Computed values

* hexagonal In4Se3S [P6_3mc, #186]: strained cells' levels (r2SCAN, without spin-orbit coupling) deformation potential constant E_1 for electrons 3.7 eV
* tetragonal LiCuSc2O2Se2 [P-4m2, #115], temperature: 600, bands: hse06, doping: 21: Boltzmann transport at a constant relaxation time (r2SCAN's bands fitted to HSE06's, with spin-orbit coupling) Seebeck coefficient at 600 K and an electron concentration of 10²¹ cm⁻³ in the constant relaxation time approximation -143 μV/K, electron transport effective mass at 600 K and a carrier density of 10²¹ cm⁻³ 1.40 m0, n-type Fermi surface complexity factor N_v*K* (10²¹ cm⁻³, 600 K) 2.9, maximum n-type power factor at 600 K (τ = 10 fs) 41.3 μW/(cm K²), best-axis power factor S²σ at optimal electron doping at 600 K for a relaxation time of 10 fs 53.0 μW/(cm K²), n-type power factor anisotropy at 600 K (best-axis peak over worst-axis value at the same doping) 1.5
* tetragonal Ca2Au2Pb [P4/mbm, #127]: r2SCAN mean atomic volume 25 A^3/atom; vs experiment: volume 24.72 Å³/atom (293 K, diffraction)
* cubic LiNi2Be [Fm-3m, #225], (111) surface plane, spin-unpolarized: PBEsol surface formation energy 2.0 J m-2
* CaY3O2N2 [C2/m]: r2SCAN theoretical band gap 0.0 eV
* tetragonal In3Sn3Sb2 [P-4m2, #115]: r2SCAN spin polarization P of the electric current (P < 0 for minority spin) 0.00 %, lowest intraband plasma frequency over all polarization directions 1.63 eV, plasma frequency maximized over polarization directions 2.89 eV, resistivity × mean free path (ρλ) 55.7 10⁻¹⁶ Ω m², (ρλ)_min (best transport axis) 42.3 10⁻¹⁶ Ω m², resistivity–mean free path product along the least favorable axis 152.1 10⁻¹⁶ Ω m²
* hexagonal RuIr2 [P6_3/mmc, #194], (0001) surface plane: r2SCAN+rVV10 WF 5.6 eV
* Sn3Te2Se [P3m1], (01-12) surface: r2SCAN+rVV10 surface formation energy 0.3 J m-2
* monoclinic Ga4V2O11 [P2_1/c, #14]: r2SCAN (remark: without LO-TO splitting) highest Γ-point phonon frequency 1035 1/cm
* BiHgSe [P-3m1], (0001) surface: r2SCAN+rVV10 WF 4.6 eV
* cubic Pr4As3 [I-43d, #220]: r2SCAN with the coupling to phonons electronic heat capacity coefficient γ_el (r2SCAN functional) 32.77 mJ/(mol K²)
* monoclinic SrLa2C6 [P2_1/c, #14], temperature: 900, bands: hse06, carriers: electrons, doping: 19: strained cells' levels (r2SCAN, without spin-orbit coupling) deformation potential constant E_1 for electrons 2.9 eV
* orthorhombic KAgZn2As2Se6 [I222, #23]: r2SCAN density 4.76 g/cm^3, energy above the convex hull of competing phases 23 meV atom⁻¹, E_coh 2.86 eV per atom
* Ruddlesden-Popper Sr2TiO4 [I4/mmm, #139]: r2SCAN, of the electrons alone, at long wavelengths optical birefringence 0.052, refractive index n 2.133
* SrThTa2O8 [C2]: r2SCAN ΔE_f -3.5 eV per atom
* Li4Ag2Te3 [P-3m1]: r2SCAN+D4 ΔE_f -0.8 eV per atom
* TlTiO(AsO4) [Pna21], temperature: 300: r2SCAN+U four-phonon contribution to the total scattering rate of heat-carrying phonons at 300 K (BTE, r2SCAN+U) 13.0 %, MFP above which phonons contribute half of κ_L at 300 K from the Boltzmann transport equation with r²SCAN+U 1.2 nm
* orthorhombic SbOF [P2_12_12_1, #19], (001) surface plane: r2SCAN+D4 ionisation energy 6.1 eV
* GaI [Cmcm]: r2SCAN+rVV10 magnetization M 0.0 Bohr magnetons per atom
* orthorhombic MgCoRhS4 [Imma, #74], (103) surface plane, spin-unpolarized: r2SCAN surface formation energy 1.0 J m-2
* monoclinic CaSi4(CN2)3N4 [P2, #3]: PBE0 theoretical band gap 6.0 eV
* trigonal CaIn2Se3 [P-3m1, #164]: r2SCAN+rVV10 mean atomic volume 25 A^3/atom
* cubic NiSb3 [Im-3, #204]: r2SCAN bulk modulus B_0 80 GPa
* trigonal YCuTe2 [P3m1, #156]: r2SCAN mean atomic volume 28 A^3/atom
* tetragonal BeB2S4 [I-4, #82]: r2SCAN, from the elastic constants v_L (polycrystal) 8.68 km/s, transverse elastic wave velocity v_t of the polycrystalline material 5.40 km/s, Debye characteristic temperature from elastic data 727 K
* CuPt2TiO7 [P-1]: r2SCAN+U density 8.69 g/cm^3
* rhombohedral AuInO2 [R-3m, #166], temperature: 300: r2SCAN κ_ph ∥ c (300 K, BTE, r2SCAN) 35.33 W/(m K)
* trigonal HfTa8Pt8AuAl9 [P31m, #157]: r2SCAN modulus of elasticity in shear 85 GPa, Young modulus 220 GPa
* trigonal TiAg7Cd3Al3B4 [P3m1, #156]: r2SCAN mean atomic volume 15 A^3/atom
* Sr2TeF2 [I4/mmm]: r2SCAN mean atomic volume 23 A^3/atom
* trigonal SrGa2TiN4 [P3_121, #152], (10-10) surface plane: r2SCAN surface formation energy 1.7 J m-2
* hexagonal Ni2AsS [P-6m2, #187]: PBEsol ΔE_f -0.3 eV per atom